Simulation summary

Within GGA-PBE, LaSc2S4Br (P4/mmm, #123) (+3% shear strain between [001] and [100]) is found to have a calculated smallest direct gap of 0.610 eV. PtPd3Si4 (R3, #146) was studied in r²SCAN, where its ρ equals 8.971 g/cm3, its nearest-neighbor distance averaged over all atoms equals 2.480 angstrom, its a equals 6.865 angstrom, its lattice constant c equals 8.526 angstrom and its mean bond length between the Pd site and its 13 nearest neighbours equals 2.821 angstrom. Mg2AsBr (R3m) was studied in HSE06@PBE, where its calculated smallest direct gap equals 0.840 eV. Within SevenNet-0 (machine-learned potential), ordered In0.6Ga0.4P0.6As0.4 (R3m, #160) is found to have a lowest zone-center optical phonon frequency (negative if imaginary) of 38.14 cm^-1. Within PET-OMat-S (machine-learned potential), Ni2GeSi (Pmm2) is found to have a lowest zone-center optical phonon frequency (negative if imaginary) of 76.47 cm^-1. Fe3Pt2 (P4/mmm, #123) (spins ferromagnetic) was studied in GGA-PBEsol, where its magnetization M equals 1.81 μB per atom. CuIn2 (Fm-3m, #225) was studied in AM05, where its ΔHf equals 0.04 eV per atom. Within SevenNet-l3i5+D3(BJ) (machine-learned potential), In4TeSe2S (P3m1) is found to have an elastic constant C44 of 7.02 GPa and a ν_VRH of 0.336. Measurements on unstrained AlN (P63mc) find a volume of 10.43 Å³/atom (diffraction). Within GGA-PBEsol, 3C-AlN (+1.5% biaxial strain in the (111) plane) is found to have an atomic volume of 10.7 Å³/atom. VNb2CN2 (Immm, #71) was studied in GGA-PBE (remark: doubtful), where its ΔHf equals -0.85 eV per atom. Within LAK, CoPdCu (P-3m1, #164) (-0.75% biaxial strain in the (0001) plane) is found to have a magnetization M of 0.71 μB per atom. Within GGA-PBEsol, GeSc2Se2Te2 (I-4m2) (-1.6% biaxial strain in the (001) plane) is found to have an energy relative to the unstrained structure of 7.636 meV/atom and an average in-plane stress (σxx + σyy)/2 (tensile > 0) of -2.890 GPa. BaFe2GeO6 (Cc, #9) was studied in r²SCAN, where its highest spin magnetic moment among all atomic sites equals 4.060 μ_B. HfGeSi2O8 (I-4m2, #119) (-3% biaxial strain in the (001) plane) was studied in LAK, where its calculated smallest direct gap equals 2.876 eV. A 2D sheet of ordered Sn0.5Ge0.5Te2 was studied in PBE+D3, where its near-Fermi-level density of states (DOS, window half-width ≈ 0.2 eV) equals 0.660 states/eV per atom. Within GGA-PBE, Pb2CdAs2 (Cmc21, #36) is found to have a longest Pb bond length in the first coordination shell of 3.207 angstrom. Within r²SCAN, Ag3Cu3Sn2 (Pm) (-1% uniaxial strain along [001]) is found to have an atomic volume of 16.5 Å³/atom. GaTlSe2 (R-3m) was studied in GGA-PBEsol (remark: without LO-TO splitting), where its maximum zone-center phonon frequency (no LO-TO splitting) equals 196 cm^-1. Within r²SCAN, Zn3SSe2 (I-4m2, #119) is found to have a calculated smallest direct gap of 2.072 eV. Within optB88-vdW, InNbCS (R3m) is found to have an electron band mass of 0.92 m₀. When unstrained CsCl (Pm-3m) is measured, the band gap is 8.3 eV. α-CsCl (-0.75% biaxial strain in the (110) plane) was studied in HSE06@PBE, where its calculated Eg equals 6.30 eV. Within revPBE, ordered CdSe0.5Te0.5 (R3m, #160) is found to have a calculated Eg of 0.26 eV. Hf6CN5 (C2/m, #12) (+0.8% uniaxial strain along [100]) was studied in r²SCAN, where its calculated Eg equals 0.00 eV. ordered Cd0.4Zn0.6S (R3m, #160) (-1% biaxial strain in the (11-20) plane) was studied in WC, where its harmonic mean of the directional hole effective masses equals 0.438 m₀, its energy relative to the unstrained structure equals 1.554 meV/atom and its average in-plane stress (σxx + σyy)/2 (tensile > 0) equals -1.100 GPa. ordered Hf0.5Zr0.5O2 (P-4m2, #115) (-1.5% biaxial strain in the (100) plane) was studied in GW (G0W0 from PBE), where its calculated Eg equals 5.80 eV. NaLiS2 (P63/mmc) was studied in MS2 (remark: doubtful: it includes the strain energy of another functional's geometry), where its relative energy vs. the P3m1 ordering with 50% heteroatomic pairs equals 25.21 meV/atom. Zr4Nb2C3N3 (P-3m1, #164) (P-3m1 order with 33% unlike pairs) was studied in TPSS (remark: doubtful: it includes the strain energy of another functional's geometry), where its ΔHf equals -1.26 eV per atom. PtNiSi (P63/mmc, #194) was studied in rSCAN (remark: doubtful: it includes the strain energy of another functional's geometry), where its ΔHf equals -0.41 eV per atom. CuGaCr2Se6 (R3, #146) (+1% uniaxial strain along [0001], other dimensions held) was studied in HSEsol, where its highest spin magnetic moment among all atomic sites equals 3.083 μ_B. Within LAK, ordered Ga0.5Al0.25In0.25Sb (Pmm2, #25) (+4.5% uniaxial strain along [010]) (remark: doubtful: the gap is so narrow that the bands may be crossed or inverted) is found to have a calculated Eg of 0.13 eV. Ru2Co3Ni3 (P4mm, #99) was studied in MACE-MPA-0 (machine-learned potential), where its elastic constant C44 equals 133.4 GPa. AgCu3O2 (Cmce, #64) (+1% uniaxial strain along [100]) was studied in GGA-PBEsol, where its atomic volume equals 13.9 Å³/atom.